When undoped Sb2S3 (antimonite, Pnma) is measured, the band gap is 1.7 eV. At the HSE06@PBE level, a neutral S vacancy (3-fold site) in Sb2S3 (R-3m) (under -0.5% of biaxial strain in the (0001) plane, 35-atom cell) shows a calculated maximum bandgap in the neighbourhood of the Fermi energy of 0.711 eV and a calculated HOMO-LUMO gap of 0.711 eV.
Measurements on GaAlO3 (alloy, R-3c) find a band gap of 6.45 eV (film, XPS energy-loss onset). At the DFT-PBE level, Ga-site Cd in GaAlO₃ (R3c, No. 161) (substituted fraction x = 1/8) shows a calculated maximum bandgap in the neighbourhood of the Fermi energy of 3.126 eV and a calculated HOMO-LUMO gap of 0.000 eV.
Experiment gives undoped SiC (6H, P63mc) a band gap of 3.0 eV (298 K). According to RPBE, Si-site Bi (site 1 of 3) in moissanite-6H (silicon carbide) (substituted fraction x = 1/24) has a calculated maximum bandgap in the neighbourhood of the Fermi energy of 1.625 eV and a calculated HOMO-LUMO gap of 0.000 eV.
In the lab, MgZnO2 (alloy, P63mc) shows a band gap of 4.5 eV (film). According to DFT-PBEsol, a neutral Zn vacancy in MgZnO2 (R-3m) (under -1.5% of biaxial strain in the (0001) plane ({111} on the underlying cubic axes), 28-atom cell) (remark: doubtful: the moment doesn't fit the electron count, so bands are partly filled on this k-mesh) has a calculated maximum bandgap in the neighbourhood of the Fermi energy of 3.011 eV and a calculated HOMO-LUMO gap of 0.000 eV.
Experiment gives undoped Al2O3 (θ, C2/m) a band gap of 7.4 eV. According to PBE0, a neutral vacancy on the O sublattice (site 2 of 3) in theta-aluminum oxide (30-atom simulation cell) has a calculated maximum bandgap in the neighbourhood of the Fermi energy of 5.409 eV and a calculated HOMO-LUMO gap of 5.409 eV.
According to PBE0, ZnAl₂Se₂Te₂ (C2, No. 5) has a calculated maximum bandgap in the neighbourhood of the Fermi energy of 2.981 eV and a calculated HOMO-LUMO gap of 2.981 eV.
At the DFT-PBE level, GaAlAsP (I2₁2₁2₁, No. 24) shows a calculated maximum bandgap in the neighbourhood of the Fermi energy of 1.319 eV and a calculated HOMO-LUMO gap of 1.319 eV.
According to optB88-vdW, Hf substituting for Sc in YScInN3 (P3m1) (1 in 4) has a calculated maximum bandgap in the neighbourhood of the Fermi energy of 1.044 eV and a calculated HOMO-LUMO gap of 0.000 eV.